Computed values

r²SCAN+rVV10 gives Sc5Sb3Te2 (Immm) a cell volume per atom of 25.2 Å³/atom. DFT-r2SCAN gives Sr4In3 (R-3) a cell volume per atom of 35.2 Å³/atom. r²SCAN+rVV10 gives ZnAlSbTe (Pmn21) a cell volume per atom of 28.7 Å³/atom. optB86b-vdW gives Ba3CaSi2 (Ibam) a cell volume per atom of 35.5 Å³/atom. r²SCAN+rVV10 predicts that Ca3Al2As4 (C2/c) has a cell volume per atom of 23.9 Å³/atom. vdW-DF3-opt2 gives PbAuO2 (P-1) a cell volume per atom of 17.2 Å³/atom. DFT-r2SCAN predicts that YNi5B2 (Immm) has a cell volume per atom of 11.0 Å³/atom. r²SCAN+rVV10 predicts that Sc4SbS3 (P63/mmc) has a cell volume per atom of 19.2 Å³/atom. r²SCAN+U predicts that Mn5(AsO4)3Cl (P63/m) has a cell volume per atom of 12.6 Å³/atom. When Mn5(AsO4)3Cl (P63/m) is measured, the volume is 12.53 Å³/atom (296 K, diffraction). DFT-r2SCAN predicts that TaMn2Pd9 (P4/mmm) has a cell volume per atom of 15.0 Å³/atom. DFT-r2SCAN predicts that La2Ir4ZnGe3 (P-4m2) has a cell volume per atom of 18.6 Å³/atom. PBE0 gives Ag2ZrTeO6 (R-3) a cell volume per atom of 12.3 Å³/atom. rev-vdW-DF2 predicts that BI3 (P63/m) has a cell volume per atom of 37.7 Å³/atom. In the lab, it shows a volume of 38.96 Å³/atom (diffraction). DFT-HSE06 predicts that YCuW2O8 (P2/c) has a cell volume per atom of 12.4 Å³/atom. Measurements on it find a volume of 12.21 Å³/atom (diffraction). DFT-r2SCAN gives Hf2Zr2O (P4/mmm) a cell volume per atom of 18.5 Å³/atom. DFT-HSE06 predicts that Sn2Sb2Te5 (P-3m1) has a cell volume per atom of 33.4 Å³/atom.